1. HfZrMo2N4 (P-6m2), 1 + 1 superlattice: PET-MAD-S 1.6 (machine-learned potential) elastic constant C44 140.5 GPa, Poisson's ratio (Hill average) 0.223, longitudinal speed of sound in a polycrystal 6.581 km/s, transverse speed of sound in a polycrystal 3.929 km/s, elastic Debye temperature 582.4 K
2. trigonal Al2 In2 N1 P1 Sb2 (P3m1), 1 + 1 superlattice: SevenNet-0 (machine-learned potential) elastic constant C44 10.78 GPa
3. tetragonal Au2 K1 Na1 O2 Rb4 (P4/mmm), 1 + 1 superlattice: SevenNet-l3i5 (machine-learned potential) elastic constant C44 9.21 GPa, Poisson's ratio (Hill average) 0.245, longitudinal speed of sound in a polycrystal 2.595 km/s, transverse speed of sound in a polycrystal 1.508 km/s, elastic Debye temperature 157.6 K
4. NbCr2RuC2 (P4mm): PET-OMat-S (machine-learned potential) elastic constant C44 92.67 GPa, highest zone-centre vibration of the computed cell 764.9 cm⁻¹
5. trigonal C1 Ti1 W1 (P3m1): MACE-MPA-0 (machine-learned potential) elastic constant C44 85.83 GPa, highest zone-centre vibration of the computed cell 544.2 cm⁻¹
6. tetragonal As1 In4 P2 Sb1 (P4̄m2), 1 + 1 superlattice: PET-OMat-S (machine-learned potential) elastic constant C44 32.75 GPa, Poisson's ratio (Hill average) 0.279, Vickers hardness (empirical estimate) 3.731 GPa, longitudinal speed of sound in a polycrystal 4.002 km/s, transverse speed of sound in a polycrystal 2.216 km/s, elastic Debye temperature 237.6 K
7. Al2Ga2SbAs3 (P3m1), 2 + 2 superlattice: PET-MAD-S 1.6 (machine-learned potential) elastic constant C44 30.97 GPa, highest zone-centre vibration of the computed cell 365.6 cm⁻¹, Poisson's ratio (Hill average) 0.254, Vickers hardness (empirical estimate) 5.593 GPa, longitudinal speed of sound in a polycrystal 4.936 km/s, transverse speed of sound in a polycrystal 2.837 km/s
8. Hf2SiGeO8 (I-4): SevenNet-l3i5 (machine-learned potential) elastic constant C44 72.48 GPa, highest zone-centre vibration of the computed cell 813.5 cm⁻¹, Poisson's ratio (Hill average) 0.324, longitudinal speed of sound in a polycrystal 6.602 km/s, transverse speed of sound in a polycrystal 3.370 km/s, elastic Debye temperature 518.1 K
9. trigonal As1 Cd2 Eu1 Sb1 (P3̄m1), 2 + 2 superlattice: MACE-MPA-0 (machine-learned potential) elastic constant C44 12.72 GPa
10. tetragonal Co2 Ge1 Hf1 (P4/mmm): MACE-MPA-0 (machine-learned potential) elastic constant C44 56.66 GPa, highest zone-centre vibration of the computed cell 189.4 cm⁻¹
11. tetragonal Al1 B2 In1 Sb4 (P4̄m2), 1 + 1 superlattice: PET-MAD-S 1.6 (machine-learned potential) elastic constant C44 48.00 GPa
12. Cd2MgZnO4 (P-4m2), 1 + 1 superlattice: MACE-MPA-0 (machine-learned potential) elastic constant C44 40.20 GPa, Poisson's ratio (Hill average) 0.373, longitudinal speed of sound in a polycrystal 5.084 km/s, transverse speed of sound in a polycrystal 2.284 km/s, elastic Debye temperature 314.6 K
13. hexagonal Fe1 Mn1 Ni2 (P6̄m2), 1 + 1 superlattice: MEAM (force field) elastic constant C44 57.33 GPa, Poisson's ratio (Hill average) 0.326, longitudinal speed of sound in a polycrystal 5.636 km/s, transverse speed of sound in a polycrystal 2.864 km/s, elastic Debye temperature 422.2 K
14. tetragonal Co2 Fe1 Zn1 (P4/mmm): SevenNet-0 (machine-learned potential) elastic constant C44 93.04 GPa, highest zone-centre vibration of the computed cell 237.1 cm⁻¹
15. hexagonal Br3 Cl3 La1 Y1 (P6̄), 1 + 1 superlattice: MACE-MPA-0 (machine-learned potential) elastic constant C44 26.19 GPa, highest zone-centre vibration of the computed cell 230.3 cm⁻¹
16. hexagonal Ag1 Ba1 Bi1 (P6₃/mmc): r2SCAN elastic constant C44 21.83 GPa, Poisson's ratio (Hill average) 0.237, longitudinal speed of sound in a polycrystal 3.067 km/s, transverse speed of sound in a polycrystal 1.801 km/s, elastic Debye temperature 184.3 K; vs expt.: Debye temperature = 173 K (single crystal, calorimetric, low-temperature Cp/T fit with T^3 and T^5 terms)